Simulation summary

Within r²SCAN+SOC, a neutral N-on-C antisite in TiTaCN in R3m (28-atom cell, from the pure elements) (remark: doubtful: it includes the strain energy of another functional's geometry) is found to have a ΔEf of -1.0 eV.

Measurements on undoped SiC (4H, P63mc) find a band gap of 3.26 eV (below 5 K). B incorporated on the C sublattice (BC) (site 2 of 2) in 4H-carborundum (1-in-16 doping, with -1% equibiaxial strain parallel to (0001)) was studied in DFT-LDA, where its calculated maximum bandgap in the neighbourhood of the Fermi energy equals 1.377 eV and its calculated HOMO-LUMO gap equals 0.000 eV.

A neutral W-on-Ta antisite defect (WTa) in TaWC in P3m1, trigonal (periodic cell with 27 atoms) was studied in DFT (PBEsol), where its average outward relaxation of the first-neighbor shell around the defect equals 0.001 Å and its maximum atomic displacement in the host lattice equals 0.017 Å.

A thin film exposing the (110) face of ordered Ta0.5Nb0.5C (slab thickness ca. 11 Å, Miller indices {100} in the underlying cubic lattice, Ti substitution at the outermost Nb positions) was studied in PW91 (remark: doubtful), where its DOS within ~0.2 eV of EF equals 0.383 states/eV per atom.

A (11-20) slab of In2CS in R3m, rhombohedral (t_film = 7.6 Å) was studied in DFT-LDA, where its calculated lowest direct band-gap energy E_dir equals 0.657 eV.

ordered AlSb0.5As0.5 in P-4m2, tetragonal was studied in DFT (PBE), where its volume per atom equals 27 A^3/atom.

In the lab, bulk Hf2Ge (I4/mcm) shows a band gap of 0 eV (metallic, no gap). A (101) slab of Hf2Ge in I4/mcm, tetragonal (t_film = 8.2 Å) was studied in DFT (PBEsol), where its calculated bandgap energy equals 0.0 eV.

A neutral Hf vacancy defect (VHf) (4-fold site) in ordered Hf0.75Ti0.25O2 in I-42m, tetragonal (24-atom cell, μi = μi(pure element)) was studied in SCAN (remark: doubtful: it includes the strain energy of another functional's geometry), where its ΔEf equals 18.6 eV.

A 2D slab of InSbTe3 in R3m, rhombohedral (2-layer) was studied in DFT-LDA (remark: doubtful), where its vacuum work function equals 5.3 eV.

Experiment gives BN (P-6m2) an optical gap of 5.83 eV (film, 1 layer, UV-vis absorption). A 2D slab of boron nitride in P-6m2, hexagonal (3-layer) was studied in HSE06@PBE, where its calculated bandgap energy equals 5.8 eV.

Within DFT (PBEsol), a (001) slab of cubic scandium(III) nitride (t_film = 8.9 Å) is found to have a vacuum work function of 3.5 eV.

Zn substituting for Cu (site 1 of 3) in Ag3Cu3AlSn in Pm (1 in 12) was studied in DFT (PBE), where its substitution energy E_sub equals -0.2 eV.

When Cd0.8Zn0.2Te (alloy, F-43m) is measured, the optical gap is 1.57 eV (300 K, transmission cut-on energy, optical transmission). Cd4ZnTe5 in Imm2 was studied in HSE06 hybrid DFT, where its calculated bandgap energy equals 1.5 eV.

Within MACE-MPA-0 (machine-learned potential), a (010) slab of Ti2CoPtSi2 in P2_1/m, monoclinic (t_film = 3.7 Å) is found to have a specific surface energy of 2.2 J/m².

Within optB88-vdW, As incorporated on the N sublattice (AsN) (site 2 of 7) in In5GaAlN7 in Cm, monoclinic (1 out of 21) (remark: doubtful: it includes the strain energy of another functional's geometry) is found to have a substitution energy E_sub of 1.9 eV.

ordered Mg0.75Zn0.25O in P4/mmm, tetragonal was studied in DFT (PBEsol), where its volume per atom equals 9 A^3/atom.

A (001) slab of MnP-type nickel monosilicide in Pnma, orthorhombic (t_film = 8.4 Å) was studied in DFT-LDA, where its specific surface energy equals 2.5 J/m².

The neutral Br self-interstitial (Br(i)) in Sc2PBr3 in P4/mmm, tetragonal (24-atom cell, μi = μi(pure element)) was studied in DFT (PBE), where its ΔEf equals 0.0 eV.

When Ag (Fm-3m) is measured, the mean surface energy is 1.13 J/m² (solid-vapor interface). Within DFT (PBEsol), the (11-20) surface of Ag in R-3m (8.6 Å film) is found to have a specific surface energy of 1.2 J/m².

A (110) slab of ordered Ge0.75Si0.25 in C2/m, monoclinic (7.6-Å-thick slab passivated with hydrogen) was studied in DFT (PBEsol), where its γ (relative to bulk and molecular H2) equals 0.360 J/m².

Within rVV10, Al4B24CN27 in P1 is found to have a length of lattice vector a of 8.499 Å, a b of 8.564 Å and a c of 8.576 Å.

Within PBE+D3(BJ), WMo2S6 in Cm is found to have a hole effective mass (harmonic mean over directions) of 0.748 m_e.

A (10-10) slab of caesium hexafluorozirconate in P-3m1, trigonal (t_film = 10.7 Å) was studied in HSE06@PBE, where its ionization potential (IP) equals 9.0 eV.

A thin film exposing the (111) face of indium metal (approximately 10 Å thick, with Pb on the outermost In sites) was studied in PBEsol+D3, where its vacuum work function equals 3.6 eV.